DFT results

At the PET-OMat-S (machine-learned potential) level, Ca<sub>3</sub>Ge<sub>6</sub>Mg (space group No. 6) shows a cell volume per atom of 27.2 Å³ per atom.
At the PET-OMAD-S (machine-learned potential) level, RbAgHgTe2 (space group I-4m2) (remark: without LO-TO splitting) shows a highest Γ-point phonon frequency of 120 1/cm.
At the HSE06 level, Bi<sub>2</sub>SnZn (space group No. 123) (remark: doubtful) shows a mean density of states in a window of roughly ±0.2 eV centred on E<sub>F</sub> of 0.455 states/eV per atom and an avg. Fermi velocity v<sub>F</sub> of 10.81 10⁵ m/s.
According to r²SCAN+SOC, U2Mo (space group I4/mmm) (remark: doubtful: it includes the strain energy of another functional's geometry) has a formation energy from the elements of 0.07 eV per atom.
At the PBEsol level, GeO<sub>4</sub>V (space group No. 47) shows a net magnetic moment μ of 0.16 Bohr magnetons per atom.
At the r2SCAN level, Mg<sub>2</sub>O<sub>7</sub>Sb<sub>2</sub> (space group No. 12) shows a cell volume per atom of 13.6 Å³ per atom.
According to HSE06, Al<sub>3</sub>As<sub>2</sub>InSb<sub>2</sub> (space group No. 160) ((0001)-plane biaxial strain: -2.25%) has a calculated direct band gap of 0.358 eV, an E<sub>strained</sub> − E<sub>unstrained</sub> of 11.50 meV atom⁻¹ and an average in-plane stress (σ<sub>xx</sub> + σ<sub>yy</sub>)/2 (tensile > 0) of -3.102 GPa.
At the PBEsol level, an ultrathin sheet of S<sub>2</sub>Se<sub>2</sub>SnZr (remark: doubtful) shows a WF of 6.08 eV.
According to rigid-ion Morse (force field), Sc2O3 (space group P-3m1) has a cell volume per atom of 11.7 Å³ per atom. Measurements on Sc2O3 (Ia-3) find a volume of 11.92 Å³/atom (diffraction).
At the PET-MAD-S 1.6 (machine-learned potential) level, BeAg2GeS4 (space group I-42m) shows a cell volume per atom of 19.8 Å³ per atom.
At the r2SCAN level, CNTa<sub>2</sub> (space group No. 164) shows a cell volume per atom of 10.9 Å³ per atom.
According to r2SCAN, CuMg<sub>3</sub>N<sub>8</sub>Ti<sub>4</sub> (space group No. 1) (cell parameters taken from Mg<sub>3</sub>CdTi<sub>4</sub>N<sub>8</sub>) has a mean density of states in a window of roughly ±0.4 eV centred on E<sub>F</sub> of 0.307 states/eV per atom.